DFT results

| Compound | Space group | Case | Method | Remark | Result | experiment |
|---|---|---|---|---|---|---|
| Sr6YGa(BO3)6 | R-3 | - | DFT (r2SCAN) | - | lattice thermal conductivity along a at 300 K by the Boltzmann equation in r2SCAN 2.10 W/(m K); lattice thermal conductivity along b at 300 K by the Boltzmann equation in r2SCAN 2.10 W/(m K); lattice thermal conductivity along c at 300 K by the Boltzmann equation in r2SCAN 2.36 W/(m K); free path beyond which half of the heat is carried at 300 K by the Boltzmann equation in r2SCAN 22.7 nm; mean lattice thermal conductivity with one isotope of each element at 300 K by the Boltzmann equation in r2SCAN 2.20 W/(m K); share of the heat-carrying phonons' scattering that is by four-phonon collisions at 300 K by the Boltzmann equation in r2SCAN 8.5 % | - |
| γ-GeSe₄Sr₂ | - | - | DFT (r2SCAN) | - | shear modulus 16 GPa; Young's modulus 41 GPa | - |
| hexagonal GaRhTh | No. 189 | - | r2SCAN with the coupling to phonons | - | Sommerfeld coefficient γ in r2SCAN 5.86 mJ/(mol K²) | - |
| cubic AgCu₄Ti | No. 216 | - | r2SCAN with the coupling to phonons | - | Sommerfeld coefficient γ in r2SCAN 21.07 mJ/(mol K²) | - |
| tetragonal GeNbSb | No. 129 | - | DFT (r2SCAN) | - | phonon-limited resistivity at 300 K along the best direction in r2SCAN 32.77 μΩ cm; ratio of the highest to the lowest resistivity by direction in r2SCAN 1.63; phonon-limited resistivity at 77 K by Ziman's formula in r2SCAN 5.01 μΩ cm; rise of the phonon-limited resistivity with temperature at 300 K in r2SCAN 0.372 % per K; Drude lifetime of the electrons at 300 K in r2SCAN 27.5 fs; plasma energy in r2SCAN 2.18 eV | - |
| cubic HfIr₄Mg₃(211) surface | No. 229 | - | DFT (r2SCAN) | - | surface energy 2.37 J/m2 | - |
| monoclinic Ba₃LaO₄ | No. 12 | - | r2SCAN+rVV10 | - | formation energy -2.94 eV/atom | - |
| triclinic Ga₂O₅Si | No. 2 | - | DFT (r2SCAN) | - | lattice thermal conductivity in its best direction at 300 K by the Boltzmann equation in r2SCAN 9.33 W/(m K) | - |
| tetragonal GeSe₄Zn₂ | No. 121 | - | DFT (r2SCAN) | - | electronic permittivity 6.70; lowest optical vibration at Γ 76 cm⁻¹; highest vibration at Γ, with the longitudinal shift 291 cm⁻¹; mean frequency of the polar vibrations 147 cm⁻¹ | - |
| ThNbC2 | Pnma | (101) surface | r2SCAN+rVV10 | - | work function 2.65 eV | - |
| cubic boron arsenide | No. 216 | - | DFT (PBEsol) | - | volume 13.6 Å³/atom | volume 13.63 Å³/atom (diffraction) |
| tetragonal LaCuOTe (lanthanum copper oxytelluride) | No. 129 | (102) slab | r2SCAN+rVV10 | - | ionization potential 3.64 eV | - |
| ScCrAsO6 | Cc | - | r2SCAN+U | - | free path beyond which half of the heat is carried at 300 K by the Boltzmann equation in r2SCAN+U 42.0 nm; share of the heat-carrying phonons' scattering that is by four-phonon collisions at 300 K by the Boltzmann equation in r2SCAN+U 2.9 % | - |
| NaZr3N4 | Pm-3m | spin-orbit: if heavy | isotropic Eliashberg theory in r2SCAN | - | superconducting temperature by isotropic Eliashberg theory in r2SCAN, with any correction for spin-orbit coupling 2.6 K | - |
| tetragonal CuGaSe₄Zn₂ | No. 82 | - | DFT (r2SCAN) | - | magnetic moment 0.00 μB/atom | - |
| cubic MgNZr₃(111) surface | No. 221 | - | DFT (r2SCAN) | - | work function 4.23 eV | - |
| tetragonal BeTe₂Zn | No. 122 | - | HSEsol | without LO-TO splitting | highest zone-center phonon 487 cm-1 | - |
| CuZn2InSe4 | I-42m | - | a fit to the RPA's screening (on r2SCAN's bands) | - | inverse range of the screening 1.20 Å⁻¹ | - |
| Sn4SbTe7 | P-3m1 | - | the Boltzmann equation for a metal (on r2SCAN's electron-phonon coupling, with PBEsol's spin-orbit correction) | - | mean free path of electrons at 300 K in r2SCAN, with any correction for spin-orbit coupling 2.4 nm; phonon-limited resistivity at 300 K 166.37 μΩ cm; resistivity at 300 K of a square wire 8 nm wide in r2SCAN, with any correction for spin-orbit coupling 142.0 μΩ cm; Drude lifetime of the electrons at 300 K in r2SCAN, with any correction for spin-orbit coupling 5.9 fs; ratio of the highest to the lowest resistivity by direction in r2SCAN, with any correction for spin-orbit coupling 2.83; phonon-limited resistivity at 300 K along the best direction in r2SCAN, with any correction for spin-orbit coupling 130.53 μΩ cm | - |
| monoclinic ordered Mg₀.₆Hg₀.₄Se | No. 5 | - | DFT (r2SCAN) | - | formation energy -0.97 eV/atom | - |
| orthorhombic Cd₂In₉Na₃(012) surface | No. 71 | - | r2SCAN+rVV10 | - | work function 3.83 eV | - |
| triclinic Cu₂GaInS₃Se | No. 1 | - | phonons at Γ and the response to a field (r2SCAN) | - | static permittivity, as AMSET was given it 11.1; polar phonon's effective energy 33 meV | - |
| CNb₂P MAX phase(101̄2) surface | - | - | DFT (r2SCAN) | - | work function 3.50 eV | - |
| orthorhombic AlAuY | No. 62 | - | DFT (r2SCAN) | - | formation energy -0.89 eV/atom | - |
| orthorhombic In₄Li₃Y | No. 42 | - | DFT (r2SCAN) | - | volume 22.4 Å³/atom | - |
| trigonal Cl₆InV₂ | No. 162 | - | DFT (r2SCAN) | the magnetic order is undecided | largest atomic moment 2.17 μB; magnetisation 0.25 T; lead of parallel spins over the best other order 1 meV per magnetic atom | - |
| cubic AgSbY(111) surface | No. 216 | - | r2SCAN+rVV10 | - | surface energy 0.63 J/m2 | - |
| schafarzikite (FeO₄Sb₂) | - | - | r2SCAN+U | - | volume 16.0 Å³/atom | volume 15.58 Å³/atom (diffraction) |
| tetragonal Ta₇W₅(106) surface | No. 123 | - | DFT (r2SCAN) | - | work function 4.87 eV | - |
| orthorhombic FeGe₂Mg₃O₈ | No. 26 | - | HSE06, on the structure from r2SCAN+U | - | electronic permittivity 3.11 | - |
| orthorhombic BeMgO₄Zn₂ | No. 31 | temperature: 300 | Boltzmann equation in PET-MAD, on a structure that the potential relaxed and DFT didn't | - | mean lattice thermal conductivity at 300 K by the Boltzmann equation in a learned potential 21.33 W/(m K); lattice thermal conductivity in its best direction at 300 K by the Boltzmann equation in a learned potential 22.88 W/(m K); lattice thermal conductivity in its worst direction at 300 K by the Boltzmann equation in a learned potential 19.03 W/(m K); ratio of the best direction's lattice thermal conductivity to the worst's at 300 K by the Boltzmann equation in a learned potential 1.20; mean lattice thermal conductivity with one isotope of each element at 300 K by the Boltzmann equation in a learned potential 22.57 W/(m K); mean width of the phonons, as a share of their frequency, at 300 K by the Boltzmann equation in a learned potential 0.80 % | - |
| tetragonal Au₂Ca₅N₄ | No. 130 | - | DFT (r2SCAN) | - | magnetic moment 0.00 μB/atom | - |